Calculated properties

crystal, space group, system, method, remark, result, observed
Zr2Ni2Si3, P2_1/m, -, GGA-PBEsol, -, density of states within about 0.4 eV of the Fermi energy 0.465 states/eV per atom, -
CdZnSSe, R3m, "neutral V_{Se} center (site 3 of 4), 48-site supercell", SOGGA, -, calculated largest spacing between adjacent energy levels near the Fermi level 0.422 eV; calculated highest occupied to lowest unoccupied eigenvalue gap 0.422 eV, "Cd0.5Zn0.5S0.5Se0.5 (wurtzite, P63mc): band gap 2.45 eV (film, 300 K, optical transmission)"
NpOs2Si2, I4/mmm, "Pt_{Os} center, sublattice concentration 1/10", vdW-DF2, doubtful: it includes the strain energy of another functional's geometry, energy of substitution -0.56 eV, -
Ca4Pd2N, I4/mmm, "neutral V_{N} center, pure-element reservoirs, 35-atom supercell", GGA-PBEsol, -, E_form 1.50 eV, -
Ag6GeSO8, I4_1/amd, "W_{Ag} center (5-fold site), sublattice concentration 1/12", LDA, doubtful: it includes the strain energy of another functional's geometry, energy of substitution 0.35 eV, -
Pt4Cu5Ge, P-1, "(001) surface plane, film 11.5 angstroms in thickness", r²SCAN, -, surface energy σ 1.90 J m-2, -
RhPt2, -, "(001) slab, ≈12 Å thick, Pt → Ir substitution at the outermost Pt sites", GGA-PBEsol, -, mean NN distance 2.679 Å; thickness excluding van der Waals radii 9.616 Å; distance from a substituted site to the nearest host atom in the film 2.643 Å, -
Au5CuBi, P4/mmm, "Ni_{Cu} center, sublattice concentration 1/4", r²SCAN, -, energy of substitution 0.51 eV, -
LaRhP, I4_1md, "(110) surface plane, film 7.2 angstroms in thickness", r²SCAN+SOC, -, calculated band-gap energy 0.00 eV, "bulk LaRhP (I41md): band gap 0 eV (a metal, no gap)"
In4GaAs3Sb2, R3m, -, r²SCAN+rVV10+SOC, doubtful: it includes the strain energy of another functional's geometry, enthalpy of formation -0.24 eV atom⁻¹, -
NaLaRuH6, F-43m, -, CAM-B3LYP, -, calculated largest spacing between adjacent energy levels near the Fermi level 6.881 eV; calculated highest occupied to lowest unoccupied eigenvalue gap 6.881 eV, -
KPbP, P6_3mc, -, GGA-PBEsol, -, cell volume per atom 30.6 A^3/atom, -